Simulation summary

Ti2S3Se, 2D sheet, uniaxial Δa/a0 = -1%, with a the shortest lattice vector
functional: r2SCAN
theoretical smallest direct gap: 0.512 eV

cubic GeSiO4 in F-43m, No. 216, pressurized to 1.5 GPa
functional: PBE
theoretical smallest direct gap: 4.410 eV

hexagonal BN
functional: r2SCAN
theoretical smallest direct gap: 4.133 eV
observed: BN (hexagonal (h-BN), P63/mmc): smallest direct gap = 6.4 eV (film, 300 K, photocurrent spectroscopy)

Ga6Al2TeSe7 in P3m1, at 4 GPa
functional: optB88-vdW
theoretical smallest direct gap: 0.731 eV

Si3Ge3N8 in Pm, +2.4% biaxial strain in the (001) plane
functional: PBEsol+D3(BJ)
theoretical smallest direct gap: 2.915 eV

Al3B5N8 in Pm
functional: r2SCAN
theoretical smallest direct gap: 2.511 eV

NiAs-type MgTe in P63/mmc
functional: PBE0@PBE
theoretical smallest direct gap: 3.205 eV
observed: MgTe (F-43m): band gap = 3.5 eV (quoted in the Experimental column of Table 1)

beta-SnS, +2.4% uniaxial strain parallel to [001]
functional: HSE06@PBE
theoretical smallest direct gap: 1.091 eV
observed: unstrained SnS (orthorhombic, Pnma): smallest direct gap = 1.3 eV

rhombohedral InF3 in R-3c, No. 167
functional: optB88-vdW
remark: doubtful: it relaxed to a cell whose proportions differ from the given one's by over 8%
theoretical smallest direct gap: 3.769 eV
observed: band gap = 8.2 eV

CrO3 in Ama2
functional: HSE06
remark: doubtful: the step to a band edge, which was taken from another method's bands, may not hold here
theoretical smallest direct gap: 3.335 eV
observed: optical gap = 2.0 eV

WMoS4, 2D sheet, uniaxial Δa/a0 = +1.5%, with a the shortest lattice vector
functional: HSE06
theoretical smallest direct gap: 2.160 eV

hexagonal In2GaAlO6 in P-6m2, No. 187, +1% uniaxial strain parallel to [0001]
functional: HSE06@PBE
theoretical smallest direct gap: 3.454 eV